{"compound": "Cs2Cu6S2TeSe", "space_group": "Cm", "method": "DFT (PBEsol)", "formation energy [eV/atom]": -0.40}
{"compound": "AuIn8", "space_group": "I4/mmm", "system": "(100) facet, 9.8 Å slab", "method": "MS-B86bl", "density of electronic states g(E) within roughly 0.2 eV on either side of the Fermi level [states/eV per atom]": 0.356}
{"compound": "Cd3MgSTe3", "space_group": "R3m", "system": "(11-20) facet, 6.7 Å slab", "method": "DFT-LDA", "remark": "doubtful: it includes the strain energy of another functional's geometry", "surface energy [J/m^2]": 0.43}
{"compound": "GeHgRb2Se4", "space_group": "I-42m", "system": "(001) facet, 6.9 Å slab", "method": "DFT-LDA", "electron affinity [eV]": 5.31}
{"compound": "ordered Sr0.8Ca0.2O", "space_group": "I4/m", "system": "(001) facet, 10.1 Å slab", "method": "hybrid DFT (HSE06)", "computed energy band gap [eV]": 3.60}
{"compound": "IrNb", "space_group": "Pmma", "system": "point defect Zn_Ir (site 1 of 2), substituted fraction x = 1/12", "method": "AM05", "remark": "doubtful: it includes the strain energy of another functional's geometry", "ΔE_sub [eV]": 1.03}
{"compound": "NiSi", "space_group": "Pmmn", "measured": "NiSi (Pnma): volume = 12.09 Å³/atom (diffraction)", "method": "r²SCAN+rVV10", "average volume per atom [Å3/atom]": 11.2}
{"compound": "CoNi5", "space_group": "P4/mmm", "system": "(101) facet, 7.1 Å slab", "method": "DFT (r2SCAN)", "surface energy [J/m^2]": 2.49}
{"compound": "Cu2Se3Si", "space_group": "Cmc21", "method": "vdW-DF3-opt1", "computed energy band gap [eV]": 0.48}
{"compound": "Ba2O6RuTa", "space_group": "Fm-3m", "system": "point defect Sb_Ta, substituted fraction x = 1/4", "method": "DFT-LDA", "remark": "doubtful: it includes the strain energy of another functional's geometry", "ΔE_sub [eV]": 7.94}
{"compound": "Cl4CsH2Rb", "space_group": "I422", "method": "PET-MAD-S 1.6 (machine-learned potential)", "average volume per atom [Å3/atom]": 28.3}
{"compound": "Sr2Te3Se", "space_group": "P1", "method": "MACE-MPA-0 (machine-learned potential)", "remark": "doubtful", "mixing energy relative to SrSe2 and SrTe2 in the C2/c structure [meV/atom]": 11.71}
{"compound": "Ba2HfS2Se2", "space_group": "I4/mmm", "method": "hybrid DFT (HSE06)", "electron effective mass m* [m0]": 0.27}
{"compound": "AuC2Li", "space_group": "P-6m2", "system": "(11-20) facet, 5.6 Å slab", "method": "DFT-LDA", "ionization potential (IP) [eV]": 5.97}
{"compound": "AgPt", "space_group": "R-3m", "method": "TM", "remark": "doubtful: it includes the strain energy of another functional's geometry", "formation energy [eV/atom]": -0.01}
{"compound": "TiTe", "space_group": "P-6m2", "method": "hybrid DFT (HSE06)", "computed energy band gap [eV]": 0.00}
{"compound": "Pb3S2Sn2Te3", "space_group": "Cm", "system": "(010) facet, 8.7 Å slab", "method": "DFT-LDA", "electron affinity [eV]": 4.08}
{"compound": "Au2CaSr3Zn6", "space_group": "Pm", "method": "DFT-LDA", "remark": "doubtful: it includes the strain energy of another functional's geometry", "formation energy [eV/atom]": -0.35}
{"compound": "C2SiTa2V", "space_group": "I4mm", "system": "neutral point defect Si_Ta (5-fold site), calculated in a cell of 30 atoms", "method": "AM05", "density of electronic states g(E) within roughly 0.4 eV on either side of the Fermi level [states/eV per atom]": 0.400}
{"compound": "open-framework Si (Si24)", "space_group": "Cmcm", "system": "Co substituting for Si (site 1 of 3), 1 in 60", "method": "DFT-LDA", "total spin magnetic moment of the cell [μB]": 0.991, "largest local magnetic moment (spin contribution) [μB]": 0.597}
{"compound": "L10 IrV", "system": "point defect Ta_V, substituted fraction x = 1/16", "method": "DFT-LDA", "remark": "doubtful: it includes the strain energy of another functional's geometry", "ΔE_sub [eV]": -0.19}
{"compound": "CuNiSiSr", "space_group": "P-6m2", "system": "(11-20) facet, 10.1 Å slab", "method": "DFT (PBEsol)", "density of electronic states g(E) within roughly 0.2 eV on either side of the Fermi level [states/eV per atom]": 0.634}
{"compound": "Ga4Rh5Ta", "space_group": "P4/mmm", "method": "DFT (r2SCAN)", "computed energy band gap [eV]": 0.00}
{"compound": "Cd2HgTe3", "system": "thin (010)-oriented layer, slab thickness ca. 14 Å, Miller indices {110} in the underlying cubic lattice, Se substitution at the outermost Te positions", "method": "hybrid DFT (HSE06)", "ionization potential (IP) [eV]": 5.65}
{"compound": "NaPRb2", "space_group": "P63/mmc", "system": "(10-10) facet, 13.7 Å slab", "method": "hybrid DFT (HSE06)", "computed energy band gap [eV]": 0.18}
{"compound": "alpha-Cs3Sb2Cl9", "space_group": "P-3m1", "system": "Ge substituting for Sb, 1 in 4", "method": "DFT (PBEsol)", "remark": "doubtful: the moment doesn't fit the electron count, so bands are partly filled on this k-mesh", "total spin magnetic moment of the cell [μB]": 0.556, "largest local magnetic moment (spin contribution) [μB]": 0.123}
{"compound": "Cd3S2Te", "space_group": "Fdd2", "system": "Cl substituting for S (site 3 of 3), 1 in 8", "method": "DFT (r2SCAN)", "computed widest DOS gap near the Fermi level E_F [eV]": 1.015, "computed ε(lowest unoccupied) − ε(highest occupied) [eV]": 0.000}
{"compound": "MoNTa", "space_group": "P4/nmm", "method": "r²SCAN-L", "density of electronic states g(E) within roughly 0.4 eV on either side of the Fermi level [states/eV per atom]": 0.245}
{"compound": "CaAl2Se4", "space_group": "Cccm", "system": "Zn substituting for Al, 1 in 12", "method": "DFT (PBEsol)", "computed widest DOS gap near the Fermi level E_F [eV]": 2.571, "computed ε(lowest unoccupied) − ε(highest occupied) [eV]": 0.000}
{"compound": "AlAsIn2N2", "space_group": "Imm2", "system": "point defect Hg_In, substituted fraction x = 1/10", "method": "hybrid DFT (HSE06)", "density of electronic states g(E) within roughly 0.4 eV on either side of the Fermi level [states/eV per atom]": 0.076}
{"compound": "AgAl2Ti", "space_group": "I-4m2", "system": "neutral point defect N_i, 36-atom cell, μ_i = μ_i(pure element)", "method": "DFT (r2SCAN)", "defect formation energy [eV]": -1.74}
{"compound": "AuBiIn", "space_group": "R-3m", "method": "DFT (PBEsol)", "average volume per atom [Å3/atom]": 25.7}